Simulation summary

A (001)-oriented film of HfC (roughly 9 Å in thickness, outermost Hf sites occupied by Ta) was studied in GGA-PBEsol (remark: doubtful), where its work function equals 3.93 eV.
A 2D slab of CuSnO2 (P4mm) (layer count 1) was studied in rev-vdW-DF2, where its work function equals 5.24 eV.
the FeCoB(010) surface (Ima2) (10.1 Å thick) was studied in GGA-PBE, where its work function equals 3.83 eV.
A 2D slab of ZrTiSe4 was studied in r2SCAN+SOC, where its work function equals 5.46 eV.
Within GGA-PBE, the HfPd2(110) surface (I4/mmm) (4.8 Å thick) is found to have a work function of 4.18 eV.
Experimentally, LiCoO2 (R-3m) has a work function of 4.36 eV (p-type). The (11-20) surface of layered LiCoO2 (R-3m) (4.2 Å film) was studied in GGA-PBEsol, where its work function equals 4.39 eV.
the NiS(001) surface (Fm-3m) (4.7 Å thick) was studied in GGA-PBEsol, where its work function equals 5.13 eV.
Within vdW-DF2, a sheet of NbWS3Se (C2/m) (2 layers) is found to have a work function of 6.17 eV.
The (101) surface of Zr2Rh (I4/mcm) (10.5 Å film) was studied in LDA, where its work function equals 3.98 eV.
The (110) surface of ZrTi2N3 (I4/mmm) (8.7 Å film) was studied in GGA-PBEsol, where its work function equals 2.52 eV.
In the lab, NbSe2 (P63/mmc) shows a work function of 5.9 eV. Within r²SCAN, a sheet of 4H-NbSe2 (P-6m2) (1 layer) is found to have a work function of 5.64 eV.
A (0001)-oriented film of Y (roughly 11 Å in thickness, outermost Y sites occupied by Zr) was studied in GGA-PBE, where its work function equals 3.30 eV.